Computed values

Compound; Symmetry; Case; Theory; Remark; Result; expt.
ZrSi2; Cmcm; (110) surface, 14.3 Å film; DFT-LDA; -; work function 3.40 eV; ZrSi2 (Cmcm): work function = 3.9 eV (approximate mid-value of reported values)
sinoite (Si2N2O); -; (110) face, 4.7 Å slab; GGA-PBE; -; theoretical smallest direct gap 3.452 eV; -
α-CdSO4 (100); -; 16.3 Å slab; r²SCAN+D3(BJ); -; ionization potential 7.92 eV; -
trigonal GaAl2PAs2 (11-20); P3m1, No. 156; 4.0 Å slab; rev-vdW-DF2; -; theoretical smallest direct gap 2.076 eV; -
trigonal YAlN2 (11-20); P3m1, No. 156; 8.6 Å slab; GGA-PBE; -; ionization potential 3.81 eV; -
orthorhombic TiTaW2 (010); Cmm2, No. 35; 9.0 Å slab; SevenNet-0 (machine-learned potential); -; surface energy 2.57 J/m²; -
rhombohedral PbSnSeTe (11-20); R3m, No. 160; 4.4 Å slab; GGA-PBEsol; -; "mean distance to the nearest neighbour 2.809 Å; distance between the film's outermost nuclei 2.209 Å; shortest distance between two atoms 2.729 Å"; -
S; Cmmm; (001) surface, 10.3 Å film; DFT-LDA; -; surface energy 0.35 J/m²; -
rhombohedral C; R-3m, No. 166; atomically thin sheet, 2-layer; rev-vdW-DF2; doubtful; work function 4.44 eV; C (graphene monolayer, P63/mmc): work function = 4.65 eV (monolayer, ultraviolet photoemission spectroscopy)
rhombohedral Li2TaNbO6; R3, No. 146; -; GGA-PBEsol; -; formation energy -2.76 eV per atom; -
monoclinic SnGe2Si3N8; Pm, No. 6; -; GGA-PBE; -; "lattice constant a 7.926 Å; lattice constant b 3.068 Å; lattice constant c 8.069 Å"; -
antifluorite Mg2Sn; Fm-3m, No. 225; neutral Mg interstitial (Mg_i), supercell size: 24 atoms; SCAN; -; density of states within about 0.4 eV of the Fermi level 0.176 states/eV per atom; -
Ge2BiSbTe5; Cm; -; HSE06@PBE; doubtful: the k-points may have missed a band edge, or a crossing of bands; theoretical band gap 0.24 eV; -
NaYbS2; R-3m; -; PET-OMat-S (machine-learned potential); -; formation energy -1.87 eV per atom; -
monoclinic Y2Sc2InN5 (100); C2/m, No. 12; 14.1 Å slab; DFT-LDA; -; surface energy 3.07 J/m²; -
RhCoAl2; P4/mmm; (110) surface, 6.2 Å film; GGA-PBE; -; surface energy 1.97 J/m²; -